DFT results

When Al5Pd6 in Immm, orthorhombic is calculated with revTPSS, the average volume per atom is 14.7 Å^3/atom.
We ran r²SCANh on Lu6In5SbO18 in P1 and found that its average volume per atom is 13.4 Å^3/atom.
When Co3Sn2S2 in R-3m is calculated with r2SCAN meta-GGA, the average volume per atom is 15.4 Å^3/atom. In the lab, it shows a volume of 15.54 Å³/atom (diffraction).
When SnPdDy in Pnma, orthorhombic is calculated with r2SCAN meta-GGA, the density is 9.80 g/cm3, the energy above the convex hull of competing phases is 8 meV per atom and the density of states at the Fermi level is 0.43 per eV per atom.
When interstitial H in Bi2MgS4 in Fd-3m is calculated with r²SCAN+rVV10, against HSE06's band edges, the ionization energy of the deepest defect level, measured from the nearer band edge is 0.50 eV, the donor level below the CBM is 0.50 eV, the acceptor ionisation energy (EA − EV) is 1.78 eV and the ΔE_form(H_i, q = +1) at the VBM is -0.06 eV.
When an ordered Hg0.25Zn0.75Se(110) slab in P-43m, cubic is calculated with r²SCAN+rVV10, the E_surf is 0.47 J/m^2.
We ran HSE06+D3 on TaKSBr4 in C2, monoclinic and found that its average volume per atom is 28.8 Å^3/atom.
When ZnHf4N2 in R-3m, rhombohedral is calculated with r2SCAN meta-GGA, the E_form is -1.19 eV per atom.
We ran r2SCAN meta-GGA on ScCuBaS3 in Cmcm, orthorhombic and found that its ion-clamped dielectric constant (r²SCAN) is 6.87.
When D019 AlZr3 is calculated with r2SCAN meta-GGA, the density is 5.92 g/cm3, the energy above the convex hull of competing phases is 9 meV per atom, the E_coh is 5.47 eV per atom and the density of states at the Fermi level is 0.60 per eV per atom. When AlZr3 (Pm-3m) is measured, the density is 5.971 g/cm³ (X-ray density).
We ran r²SCAN+rVV10 on a Bi2SnZn(100) slab in I-42d, tetragonal and found that its E_surf is 0.61 J/m^2.
We ran r²SCAN+rVV10 on Ag2Tl2GeTe4 in Fmm2, orthorhombic and found that its magnetic moment is 0.00 μB/atom.